{"compound": "periclase (magnesium oxide)", "system": "(110) face, 9.0 Å film", "measured": "bulk MgO (Fm-3m): band gap 7.8 eV (direct)", "method": "PBE0@PBE", "calculated band gap [eV]": 4.34}
{"compound": "Cd3SeTe2(11-20) slab", "space_group": "P3m1, #156", "system": "9.2 Å film", "method": "PBE", "calculated band gap [eV]": 1.31}
{"compound": "Co2PtSi6", "space_group": "P-3m1, #164", "method": "r2SCAN", "calculated band gap [eV]": 0.00}
{"compound": "Sb2Se2Te", "space_group": "R3m, #160", "system": "ultrathin sheet, 2 layers", "method": "HSE03", "calculated band gap [eV]": 0.47}
{"compound": "BiSbSeTe2", "space_group": "R3m, #160", "method": "PBE+D3", "remark": "doubtful: the gap is so narrow that the bands may be crossed or inverted", "calculated band gap [eV]": 0.13}
{"compound": "LiI", "space_group": "Fm-3m", "system": "(110) surface, 8.4 Å film", "measured": "bulk LiI (Fm-3m): band gap 5.9 eV", "method": "PBEsol", "calculated band gap [eV]": 3.73}
{"compound": "Ni2TlS2(100) slab", "space_group": "I4/mmm, #139", "system": "5.6 Å film", "measured": "bulk Ni2TlS2 (I4/mmm): band gap 0 eV (a metal, no gap)", "method": "LDA", "calculated band gap [eV]": 0.00}
{"compound": "Ta2NbN3", "space_group": "P-62c, #190", "method": "PBE", "calculated band gap [eV]": 0.00}
{"compound": "K4ZnAs2", "space_group": "R-3m", "system": "(11-20) surface, 8.5 Å film", "method": "PBE0@PBE", "calculated band gap [eV]": 1.48}
{"compound": "platinum tetrafluoride", "space_group": "Fdd2, #43", "method": "HSE06@PBE", "calculated band gap [eV]": 3.21}
{"compound": "SnF2", "space_group": "P41212", "method": "HSE06", "calculated band gap [eV]": 4.27}
{"compound": "CsRbGa2S4", "space_group": "C2", "system": "(100) surface, 17.7 Å film", "method": "HSE06@PBE", "calculated band gap [eV]": 3.60}
{"compound": "BiSbSe2Te", "space_group": "R3m", "measured": "BiSbSe2Te (tetradymite solid solution, R-3m): band gap 0.3 eV (77 K, scanning tunneling spectroscopy)", "method": "PBE", "calculated band gap [eV]": 0.34}
{"compound": "Ni2MgSn", "space_group": "Fm-3m, #225", "method": "r2SCAN", "calculated band gap [eV]": 0.00}
{"compound": "In3PSb2(100) slab", "space_group": "I-4m2, #119", "system": "6.8 Å film", "method": "PBE+D3(BJ)", "calculated band gap [eV]": 0.23}
{"compound": "SrCa2F6", "system": "(110) film, about 10 Å thick ({111} on the underlying cubic axes), with Br for the outermost F", "method": "PBE0@PBE", "calculated band gap [eV]": 6.21}